HfRhSn (P-62c): calculated and measured properties

Lattice constant a: calculated: DFT (r2SCAN) 7.326 Å | lab: 7.32 Å (single crystal, single-crystal X-ray diffraction)
Lattice constant c: calculated: DFT (r2SCAN) 7.219 Å | lab: 7.148 Å (single crystal, single-crystal X-ray diffraction)